Computed values

CaLa8Co4 [C2/m]; DFT (r2SCAN); volume per atom: 32.0 Å^3/atom
K3MnU2Se6 [C2/m]; r²SCAN+rVV10; volume per atom: 28.5 Å^3/atom
NaCuUS4 [P21/m]; DFT (r2SCAN); volume per atom: 20.8 Å^3/atom
Ca3Th2PuN6 [C2/m]; DFT (r2SCAN); volume per atom: 16.3 Å^3/atom
NaAlSi [P4/nmm]; DFT (r2SCAN); volume per atom: 20.6 Å^3/atom [measured: volume = 21.03 Å³/atom (diffraction)]
C15H14O7 [P21]; r²SCAN+rVV10; volume per atom: 9.2 Å^3/atom
K3Ca2IrO6 [C2/m]; DFT (r2SCAN); volume per atom: 14.7 Å^3/atom
Li2Ba2TcO6 [R-3m]; DFT (r2SCAN); volume per atom: 13.1 Å^3/atom
UHTeI [R3m]; r²SCAN+rVV10; volume per atom: 26.0 Å^3/atom
Sr3YbI8 [Cm]; r²SCAN+rVV10; volume per atom: 41.5 Å^3/atom
C16H17BrClNO2 [P-1]; r²SCAN+rVV10; volume per atom: 10.0 Å^3/atom
Bi(HF)(BF4)2F [P21/m]; r²SCAN+rVV10; volume per atom: 11.6 Å^3/atom
Y2AgTe [Cmcm]; r²SCAN+rVV10; volume per atom: 26.8 Å^3/atom
MgNiMnO(PO4)2 [Pnma]; r²SCAN+U; volume per atom: 10.8 Å^3/atom
Tl3RhO3 [P21/m]; r²SCAN+rVV10; volume per atom: 17.7 Å^3/atom
La3NiIr [C2/m]; DFT (r2SCAN); volume per atom: 29.3 Å^3/atom